## HgCs2Se2 (Pbam)
hybrid DFT (HSE06) results
length of lattice vector a: 8.387 Å
b-axis length: 10.567 Å
cell length c: 4.835 Å
lab value: a = 8.185, b = 10.33, c = 4.711 Å (single crystal, 100 K, single-crystal X-ray diffraction, on the paper's own axes)

## Co3YB2 (P6/mmm)
BEEF-vdW results
length of lattice vector a: 5.014 Å
cell length c: 3.029 Å
lab value: a = 5.033 Å (298 K)

## ThSi2 (P6/mmm)
HSE06+D3 results
length of lattice vector a: 4.045 Å
cell length c: 4.101 Å
lab value: a = 4.136, c = 4.126 Å (AlB2 type, high-temperature phase)

## calcium aluminum silicon nitride (CaAlSiN3) (Cc)
DFT (PBEsol) results
length of lattice vector a: 9.861 Å
b-axis length: 5.651 Å
cell length c: 5.032 Å
crystallographic angle β: 90.13 °

## europium orthophosphate (EuPO4) (P2_1/c)
r²SCAN+D4 results
length of lattice vector a: 6.348 Å
b-axis length: 6.886 Å
cell length c: 8.035 Å
crystallographic angle β: 126.47 °
lab value: b = 6.862 Å (diffraction, on the paper's own axes)

## 1T-nickel ditelluride
optB86b-vdW results
length of lattice vector a: 3.866 Å
cell length c: 5.235 Å
lab value: a = 3.843, c = 5.265 Å (melonite)

## potassium hexaboride (KB6) (Pm-3m)
revPBE results
length of lattice vector a: 4.250 Å
lab value: a = 4.232 Å (CaB6 type, 300 K, X-ray diffraction)

## K2CrO4 (Pnma)
DFT (r2SCAN) results
length of lattice vector a: 7.628 Å
b-axis length: 5.853 Å
cell length c: 10.342 Å
lab value: a = 5.92 Å (oP28, on the paper's own axes)